First-principles data

Formula	Space group	Case	lab value	Method	Remark	Result
wurtzite MgO	P63mc	-	MgO (NaCl type, Fm-3m): band gap 8.0 eV	HSE06	-	calculated band gap 5.01 eV
Bi₂ScAlO₆	R3	-	-	PBEsol	-	mass density 7.947 g/cc; average distance from each atom to its closest neighbor 2.018 Å; a 5.542 Å; c 13.81 Å; mean distance d_avg of the 6 nearest atoms from the Sc site 2.099 Å
Co₂CuIn	P3m1	-	-	PBE	-	ab-plane ρ × λ 9.620 10⁻¹⁶ Ω m²; c-axis resistivity–mean free path product 13.52 10⁻¹⁶ Ω m²
ordered VS₀.₅Se₁.₅	P3m1	(0001) plane strained biaxially by -2%	-	PBE	-	calculated band gap 0.00 eV
Pb₃ZrTi₂O₉	Pm	-1.5% strain along [010], no Poisson relaxation	-	MACE-MPA-0+D3(BJ) (machine-learned potential)	-	E(ε) − E(0) 2.032 meV atom⁻¹; longitudinal stress in uniaxial tension (+) or compression (−) -3.258 GPa
Al₃Co	Pm3̄m	-	-	PBE	without LO-TO splitting	highest optical phonon frequency at Γ 394 cm⁻¹
AlB₂N₂P	Imm2	(001) plane strained biaxially by -3.6%	-	PBEsol	-	a 2.466 Å; lattice parameter b 4.066 Å; c 14.72 Å; mass density 2.421 g/cc; average distance from each atom to its closest neighbor 1.579 Å; smallest first-neighbour distance of aluminum 1.856 Å
NaGe₅	P4̄2₁m	uniaxially strained by +1% along [110]	-	MACE-MPA-0 (machine-learned potential)	-	average volume per atom 21.9 Å^3/atom
YNbO₄	P2/c	(010) plane strained biaxially by -1%	unstrained YNbO4 (monoclinic fergusonite, C2/c): band gap 4.56 eV (powder, 300 K, diffuse reflectance)	HSE06@PBE	-	calculated band gap 5.39 eV
WS₂	P6₃/mmc	(0001) plane strained biaxially by +3%	-	PET-OMAD-S+D3(BJ) (machine-learned potential)	-	E(ε) − E(0) 28.39 meV atom⁻¹; direction-averaged in-plane stress σ_ip (positive for tension) 8.744 GPa
A15 Nb₃Ge	Pm3̄n	-	volume 17.25 Å³/atom (diffraction)	LDA	-	average volume per atom 16.2 Å^3/atom
HfTaCN	P4/mmm	-	-	MS2	-	density of states within about 0.2 eV of the Fermi energy 0.311 states/eV per atom; Fermi velocity averaged over the Fermi surface 9.169 10⁵ m/s
NbZr2O6	P-3m1	+3.6% biaxial strain in the (0001) plane	-	WC	-	calculated band gap 0.00 eV
SiCO4	Cmmm	at 2 GPa	-	HSE06@PBE	-	calculated smallest direct gap 4.404 eV
LiH2N	P42/ncm	-	LiH2N (I-4): volume 8.13 Å³/atom (diffraction)	optB88-vdW	-	average volume per atom 7.3 Å^3/atom
NbCr₃C₄	Pmmm	-	-	PET-OMat-S (machine-learned potential)	-	VRH shear modulus G 134.5 GPa; Young's modulus (Voigt–Reuss–Hill average) 336.9 GPa; Hill-averaged Poisson ratio 0.252; polycrystalline longitudinal sound velocity 7.867 km s⁻¹; speed of sound (shear waves, polycrystal) 4.527 km s⁻¹; Debye temperature from elastic wave velocities 709.4 K
InSbNi₂O₆	R3	(0001) plane strained biaxially by +2%	-	HSEsol	-	calculated band gap 2.41 eV
AuInO₂	R3̄m	-	-	PBEsol	-	B_0 136 GPa
BiGaS₂Te	Imm2	-	-	LDA	-	calculated smallest direct gap 1.096 eV
ordered In₀.₇₅Ga₀.₂₅N	Cm	(100) plane strained biaxially by +2.4%	-	GFN1-xTB (tight binding)	-	average volume per atom 16.6 Å^3/atom
Ga₂SeTe₂	R3̄m	-	-	LDA	-	average volume per atom 23.3 Å^3/atom
CrVO4-type PVO4	Cmcm	-	ordered moment 0.8 μB (for V, at 2 K, by neutron diffraction, on a powder)	PBE	not the ground state	largest atomic spin magnetic moment 1.505 Bohr magnetons
ordered Sn₀.₅Ge₀.₅N	Ima2	(001) plane strained biaxially by +1%	-	PBE+D3	-	calculated smallest direct gap 1.488 eV
NbMoSe3Te	P3m1	-0.8% biaxial strain in the (0001) plane	-	PBE+D3(BJ)	-	a 3.365 Å; c 12.99 Å; mass density 7.212 g/cc; average distance from each atom to its closest neighbor 2.591 Å; smallest first-neighbour distance of tellurium 2.778 Å; first-shell Te bond distance (max.) 2.778 Å